{"formula": "AgInS₂ (silver indium sulfide)", "sg": "Amm2", "xc": "AM05", "calculated band gap Eg [eV]": 0.00, "lab value": "AgInS2 (chalcopyrite, I-42d): band gap = 1.9 eV"}
{"formula": "NiNO₂F₆", "sg": "Cmmm", "xc": "r2SCAN+D3(BJ)", "magnetic moment [μB/atom]": 0.10}
{"formula": "TaMoSi", "sg": "P-62m", "xc": "OFR2", "cell volume per atom [Å^3/atom]": 15.1}
{"formula": "C6H5FN2", "sg": "P-1", "case": "at 1.5 GPa", "xc": "rVV10", "remark": "doubtful", "electron effective mass [m_e]": 6.31}
{"formula": "MnFe4Pd2Ni", "sg": "P4/mmm", "case": "-1.2% uniaxial strain along [100]", "xc": "DFT-PBEsol", "mean density of states in a window of roughly ±0.2 eV centred on EF [states/eV per atom]": 0.909, "spin polarization around the Fermi energy [%]": -10.04, "maximum spin magnetic moment on a single atom [μ_B]": 2.862, "elastic strain energy [meV/atom]": 1.586, "uniaxial stress (tension positive) [GPa]": -2.312}
{"formula": "Cu₂GeTe₃", "sg": "Imm2", "case": "+1% uniaxial strain along [001], other dimensions held", "xc": "hybrid DFT (HSE06)", "mean density of states in a window of roughly ±0.2 eV centred on EF [states/eV per atom]": 0.070}
{"formula": "A15 Ta3Au", "sg": "Pm-3n", "case": "-2% biaxial strain in the (111) plane", "xc": "DFT-PBEsol", "cell volume per atom [Å^3/atom]": 17.1, "lab value": "unstrained Ta3Au (Pm-3n): volume = 17.78 Å³/atom (diffraction)"}
{"formula": "TaCo", "sg": "Pnma", "xc": "DFT (r2SCAN)", "θD^el [K]": 341.5}
{"formula": "Co2PtAl4", "sg": "R-3m", "xc": "MACE-MPA-0 (machine-learned potential)", "cell volume per atom [Å^3/atom]": 13.5}
{"formula": "Sn₅C₃Ge₂", "sg": "P3m1", "xc": "WC", "remark": "doubtful: it includes the strain energy of another functional's geometry", "heat of formation [eV/atom]": 0.70}
{"formula": "ScNb₂O₆ (scandium niobium oxide)", "sg": "P1̄", "xc": "MACE-MPA-0 (machine-learned potential)", "remark": "without LO-TO splitting", "top zone-centre optical mode [cm^-1]": 664}
{"formula": "YGe3", "sg": "Cmcm", "case": "at 2 GPa", "xc": "DFT (r2SCAN)", "a-axis length [Å]": 3.981, "lattice constant b [Å]": 20.91, "lattice parameter c [Å]": 3.878, "mass per unit volume [g/cm³]": 6.313, "⟨dNN⟩ [Å]": 2.590, "minimum first-shell distance around Y [Å]": 2.939}
{"formula": "Sb₂SeO₆", "sg": "Ccce", "xc": "DFT-PBEsol", "calculated minimum direct band gap [eV]": 1.369}
{"formula": "IFCl₂", "sg": "P1̄", "xc": "HSE06+D3(BJ)", "remark": "doubtful", "electron effective mass [m_e]": 0.83}
{"formula": "ZrTi2V6", "sg": "C2/m", "case": "on the lattice of ZrTi2Nb6", "xc": "DFT-PBEsol", "θD^el [K]": 188.7}
{"formula": "Fr₂PdH₄ (francium palladium hydride)", "sg": "I4/mmm", "xc": "hybrid DFT (HSE06)", "cell volume per atom [Å^3/atom]": 26.5}